Computed values

Q: What does EAM (force field) give for tetragonal Ti5W4Al in No. 123 (remark: without LO-TO splitting)?
A: The highest zone-center phonon frequency is 270 cm-1.

Task: estimate the DFT-r2SCAN result for Cd2Hg4S3Se3 in Cm.
Answer: shortest distance from Cd to its first shell of neighbours 2.555 Å and longest distance from Cd to its first shell of neighbours 2.654 Å

Q: What does DFT-HSE06 give for hexagonal NbMo2Te6 in No. 187?
A: The density of states within about 0.2 eV of the Fermi level is 0.260 states/eV per atom.

Task: estimate the r2SCAN+D3(BJ) result for trigonal indium selenide bromide in No. 156.
Answer: median energy of the optical transitions 5.902 eV

Task: estimate the DFT-PBEsol result for cubic TiBiO3 in No. 221.
Answer: computed band gap 0.0 eV

Task: estimate the DFT-PBEsol result for hexagonal HgZnSe2 in No. 186.
Answer: elastic constant C44 17.48 GPa, Poisson's ratio (Hill average) 0.348, longitudinal speed of sound in a polycrystal 3.434 km/s, transverse speed of sound in a polycrystal 1.656 km/s and elastic Debye temperature 188.1 K

Q: What does HSE06+D3 give for tetragonal CH4N2Se in No. 113 (biaxial ε_∥ = +1%, (001) plane)?
A: The volume is 14 Å³/atom.

Task: estimate the LAK result for 2H-tungsten telluride in No. 194 (at 4 GPa).
Answer: median energy of the optical transitions 3.769 eV

Task: estimate the DFT-PBEsol result for orthorhombic TaSiCSn in No. 25.
Answer: reflectance at 589 nm 47.72 %, refractive index at 589 nm 3.019, extinction coefficient at 589 nm 2.636, refractive index at 193 nm 1.796 and extinction coefficient at 193 nm 2.362

Q: What does vdW-DF give for orthorhombic Hf3Zr2MnGaSb2 in No. 38 (FM)?
A: The density of states within about 0.4 eV of the Fermi level is 0.612 states/eV per atom, the spin polarisation near the Fermi level is 11.39 % and the largest spin moment on one atom is 3.687 μB.

Task: estimate the DFT-PBEsol result for rhombohedral FeCuO3 in No. 148.
Answer: bulk modulus 189 GPa

Q: What does HSEsol give for Ca2TiSnO6 in Fm-3m?
A: The computed smallest direct gap is 4.859 eV.

Q: What does DFT-PBEsol give for rhombohedral CaPd4O8 in No. 166 (biaxial ε_∥ = +1.5%, (0001) plane)?
A: The computed band gap is 0.0 eV.

Task: estimate the MACE-MPA-0 (machine-learned potential) result for tetragonal Ta8Ni in No. 139.
Answer: shear modulus (Hill average) 55.53 GPa, Young's modulus (Hill average) 152.8 GPa, elastic constant C11 265.4 GPa, elastic constant C12 174.2 GPa, elastic constant C13 175.5 GPa and elastic constant C33 257.3 GPa

Task: estimate the DFT-HSE06 result for orthorhombic perovskite bismuth indate in No. 33 (-0.8% uniaxial strain parallel to [010]).
Answer: computed band gap 4.2 eV

Task: estimate the DFT-r2SCAN result for monoclinic Ag4Ge2S4TeSe in No. 8 (biaxial ε_∥ = +1%, (001) plane).
Answer: computed smallest direct gap 0.777 eV

Q: What does DFT-PBEsol give for tetragonal Cd5S2Se3 in No. 139?
A: The density of states within about 0.2 eV of the Fermi level is 0.213 states/eV per atom.

Experiment gives C28H22O2S4 (P21/c) at ambient pressure a volume of 10.96 Å³/atom (173 K, diffraction).
Task: estimate the rVV10 result for monoclinic C28H22O2S4 in No. 14 (at 3 GPa).
Answer: volume 9 Å³/atom

Q: What does r2SCAN+D3(BJ) give for YInCl6 in C2/m?
A: The volume is 28 Å³/atom.

Q: What does DFT-HSE06 give for cubic MgIrNiGa in No. 216?
A: The density of states within about 0.2 eV of the Fermi level is 0.324 states/eV per atom and the mean Fermi velocity is 7.482 10⁵ m/s.

Task: estimate the DFT-HSE06 result for trigonal CsTlZn2P2 in No. 164.
Answer: computed band gap 1.0 eV

Task: estimate the rVV10 result for triclinic C6H11NS5 in No. 1 (remark: doubtful).
Answer: hole mass (harmonic mean over directions) 3.293 m_e

Task: estimate the DFT-PBEsol result for rhombohedral AgCS3 in No. 167.
Answer: formation energy 0.2 eV/atom

Experimentally, Hf3S5Se (alloy, P-3m1) has a band gap of 1.73 eV (300 K, optical absorption edge).
Q: What does HSE06+D3 give for monoclinic Hf3S5Se in No. 8?
A: The computed smallest direct gap is 1.911 eV and the hole mass (harmonic mean over directions) is 0.343 m_e.